{"formula": "tetragonal As1 K3 S4", "sg": "I-42m, tetragonal", "xc": "r²SCAN", "computed direct band gap [eV]": 2.653}
{"formula": "tetragonal Hf1 O6 Si1 Zr1", "sg": "I4mm, tetragonal", "case": "in the HfZrTiO6 lattice", "xc": "r²SCAN", "remark": "doubtful", "reciprocal of the direction-averaged inverse hole effective mass [m_e]": 1.053}
{"formula": "cubic Cl4 Si1", "sg": "I-43m, cubic", "case": "at 1.5 GPa", "xc": "PBEsol+D3(BJ)", "computed E_g [eV]": 5.32}
{"formula": "rhombohedral C6 Nb5 Ta1", "sg": "R32, rhombohedral", "case": "(0001) in-plane biaxial strain of -1.5%, no out-of-plane cell relaxation", "xc": "PET-MAD-S 1.6 (machine-learned potential)", "strain energy E_s [meV/atom]": 12.70, "mean in-plane normal stress in the tension-positive convention [GPa]": -10.89}
{"formula": "rhombohedral Co3 S2 Sn2", "sg": "R-3m, rhombohedral", "case": "(10-10) in-plane biaxial strain of -1.5%, no out-of-plane cell relaxation", "xc": "GGA-PBEsol", "average nearest-neighbor distance ⟨d_NN⟩ [Å]": 2.264, "shortest Sn nearest-neighbour distance [Å]": 2.605, "longest Sn bond length in the first coordination shell [Å]": 2.770}
{"formula": "monoclinic Ag1 Ge2 H6 K1", "sg": "Pm, monoclinic", "xc": "PET-OMat-S (machine-learned potential)", "volume per atom [Å³/atom]": 18.8}
{"formula": "Cu2HgSnSeS2Te", "sg": "Cm", "xc": "GGA-PBEsol", "remark": "without LO-TO splitting", "maximum zone-center phonon frequency (no LO-TO splitting) [cm^-1]": 293}
{"formula": "Ni2SiO4 spinel", "case": "at 5 GPa", "xc": "HSE", "lattice parameter a [Å]": 7.991, "theoretical density [g/cm^3]": 5.452, "average nearest-neighbor distance ⟨d_NN⟩ [Å]": 1.761, "shortest O nearest-neighbour distance [Å]": 1.647, "longest O bond length in the first coordination shell [Å]": 1.647, "ΔV/V [%]": -2.106, "expt.": "Ni2SiO4 (Fd-3m) at ambient pressure: a = 8.044 Å (single crystal, 296 K, single-crystal X-ray diffraction at 23 C); Ni2SiO4 (spinel, Fd-3m) at ambient pressure: density = 5.35 g/cm³ (298 K, X-ray)"}